Computed values

## rhombohedral Lu12V8C19 (space group No. 166)
DFT-r2SCAN results
V/N: 12.3 Å3/atom

## rhombohedral Mo5O12 (space group No. 167)
r2SCAN+U results
net magnetization: 0.00 μB per atom

## rhombohedral KMg4P3 (space group No. 166)
DFT-r2SCAN results
computed band-gap energy: 1.61 eV

## rhombohedral Li3YPt2In2 (space group No. 160)
DFT-PBEsol results
ρ: 8.66 g cm⁻³
energy relative to competing phases: 26 meV/atom
electronic DOS g(EF): 0.45 per eV per atom

## (110) cubic perovskite SrTiO3 surface
r2SCAN+rVV10 results
ionization potential (IP): 6.38 eV
experiment: SrTiO3 (cubic perovskite, Pm-3m): ionisation energy 7.5 eV ((001) face, photoelectron spectroscopy)

## tetragonal Na2FeAlO4 (space group No. 82)
r2SCAN+U results
net magnetization: 0.62 μB per atom

## orthorhombic LiMg6InTe8 (space group No. 44)
r2SCAN+rVV10 results
ρ: 4.03 g cm⁻³
energy relative to competing phases: 13 meV/atom
cohesion energy: 3.14 eV atom⁻¹

## orthorhombic Co2PtN (space group No. 63)
DFT-r2SCAN results
incompressibility: 196 GPa

## monoclinic Sr2TaN3 (space group No. 15)
DFT-r2SCAN results
formation energy per atom: -1.36 eV atom⁻¹

## cubic TiRuIrGa (space group No. 216)
DFT-r2SCAN results
formation energy per atom: -0.88 eV atom⁻¹

## (111) cubic PtGeSi surface (space group No. 216)
RPBE results
hydrogen adsorption energy calculated with the RPBE functional: -0.19 eV
RPBE adsorption energy of CO: -0.16 eV
RPBE adsorption energy difference ΔE_H − ΔE_CO: -0.03 eV

## monoclinic ScZrCo2Si2 (space group No. 11)
DFT-r2SCAN results
V/N: 14.7 Å3/atom

## rhombohedral Fe3Al13 (space group No. 161)
DFT-r2SCAN results
mean formation energy of a set of vacancies: 0.66 eV

## rhombohedral Cs9Ag3Sb2I6 (space group No. 166)
r2SCAN+rVV10 results
formation energy per atom: -1.23 eV atom⁻¹

## Y3Ni25 (space group P-3m1), (0001) surface
DFT-r2SCAN results
surface formation energy: 1.94 J/m²

## (11-2) monoclinic V3Ni10Zn surface (space group No. 12), no spin
DFT-r2SCAN results
WF: 5.08 eV